DFT results

crystal	space group	case	functional	remark	result	experiment
Na2AgPO4	I-42m	-	DFT (PBEsol)	-	static relative permittivity 6.1	-
TiIrAgCu	F-43m	-	DFT (PBEsol)	-	lowest zone-centre optic mode frequency (negative when imaginary) 125.1 cm⁻¹	-
Cu2ZnPbSe4	I-42m	-	DFT (PBEsol)	-	average DOS within approximately ±0.2 eV of the Fermi level 0.300 states/eV per atom	-
Ta2Ti2CN	Imm2	-	PET-OMat-S (machine-learned potential)	-	GH 66.79 GPa; Young's modulus (Voigt–Reuss–Hill average) 177.9 GPa; polycrystalline Poisson's ratio ν (Hill average) 0.332; polycrystalline longitudinal sound velocity 5.180 km/s; polycrystalline transverse sound velocity 2.601 km/s; Debye temperature from elastic wave velocities 364.2 K	-
MgHg2Se2Te	Imm2	-	SCAN0	-	volume 29.7 A^3/atom	-
ordered SrZr0.5Ti0.5O3	C2/m	-	DFT (r2SCAN)	-	volume 13.0 A^3/atom	-
wurtzite InP	-	-4.5% biaxial strain in the (10-10) plane	Vashishta (force field)	-	volume 24.6 A^3/atom	unstrained InP (F-43m): volume = 25.27 Å³/atom (diffraction)
Mg4Sb2O	I4/mmm	on the lattice of Mg4Bi2O	hybrid DFT (HSE06)	-	average distance from each atom to its closest neighbor 2.427 Å; avg. NN distance at the Sb site (9 neighbors) 3.067 Å	-
TaRuAl	Cmcm	-	HISS	-	computed band gap 0.00 eV	-
Be2Cd2HgS5	R3m	-	hybrid DFT (HSE06)	-	computed band gap 1.72 eV	-
CsAlTe2	C2	-	DFT (PBEsol)	-	volume 45.7 A^3/atom	-
Ca2CrMoO8	I-4m2	-	DFT-LDA	-	heat of formation -2.75 eV atom⁻¹	-
PdPt5Cu2	I4/mmm	-	r2SCAN+SOC	-	alloy formation enthalpy from the Pm-3m parent compounds Pd3Cu and Pt3Cu -7.679 meV per atom	-
ordered K0.5Na0.5O3At	R3	-	PBEsol0	-	volume 15.6 A^3/atom	-
Cs3FCl2	P-3m1	-	DD-r2SCANH	-	computed direct band gap 8.421 eV	-
Au2In3Sb	P-4m2	-	PET-OMat-S (machine-learned potential)	-	heat of formation -0.17 eV atom⁻¹	-
NbNiGe	P4/nmm	-	rSCAN	-	average DOS within approximately ±0.2 eV of the Fermi level 0.812 states/eV per atom	-
CdMg3S2Te2	Pm	-	LMBJ	-	me* 0.29 m_e	-
Sc2Ru2Al	Immm	+1.6% biaxial strain in the (001) plane, other dimensions held	PET-OMat-S (machine-learned potential)	-	lowest zone-centre optic mode frequency (negative when imaginary) 117.4 cm⁻¹	-
Ca2SnSe2S	Imm2	-	DFT (r2SCAN)	-	volume 25.8 A^3/atom	-
Ra2LaSbO6	R-3	-	hybrid DFT (HSE06)	-	computed band gap 5.60 eV	-
Nb2W3Ta4	P-3m1	-	DFT (r2SCAN)	-	average DOS within approximately ±0.2 eV of the Fermi level 0.901 states/eV per atom	-
1T-PdS2	P-3m1	-	HSE06+D3(BJ)	-	lowest zone-centre optic mode frequency (negative when imaginary) 279.1 cm⁻¹	-
La6TlIn3	Pmm2	-	DFT (r2SCAN)	-	average DOS within approximately ±0.4 eV of the Fermi level 0.897 states/eV per atom; largest normal-mode wavenumber at the simulation cell's Brillouin-zone center 140.9 cm⁻¹; alloy formation enthalpy from the Immm parent compounds La3In2 and La3Tl2 1.332 meV per atom	-
ordered Hf0.5Zr0.5GeO4	I-4m2	+3% biaxial strain in the (100) plane, other dimensions held	hybrid DFT (HSE06)	-	computed direct band gap 5.748 eV	-
Ca2Rh3Sb	R-3m	-	DFT (PBEsol)	-	lowest zone-centre optic mode frequency (negative when imaginary) 87.97 cm⁻¹; phonon contribution to the basal-plane electrical resistivity at 300 K 46.26 μΩ·cm; phonon resistivity ρph parallel to c at T = 300 K 24.39 μΩ·cm; electron-phonon coupling constant λ 0.356; 300 K electron mean free path 5.869 nm	-
NaBaAgSnTe3S	P1	-	DFT (r2SCAN)	-	heat of formation -0.93 eV atom⁻¹	-
Y3Ru2Ni	P4/mmm	-1% biaxial strain in the (110) plane	DFT-LDA	doubtful	average DOS within approximately ±0.2 eV of the Fermi level 0.399 states/eV per atom	-
BeZnPbSiAs4	I-4	-	MACE-MPA-0 (machine-learned potential)	-	heat of formation -0.08 eV atom⁻¹	-
Pd2Al	Cmc21	on the lattice of Au2Al	DFT (PBEsol)	-	average DOS within approximately ±0.2 eV of the Fermi level 0.373 states/eV per atom	-
Co2Pt2IrAl	P4mm	-	LDA+SOC	-	magnetic moment 0.57 μ_B/atom	-
ZnSnTe2	R-3m	-	DFT (r2SCAN)	-	mass per unit volume 6.612 g/cm^3; average distance from each atom to its closest neighbor 2.998 Å; lattice parameter a 4.260 Å; unit cell dimension c 42.12 Å; avg. NN distance at the Zn site (6 neighbors) 2.922 Å	-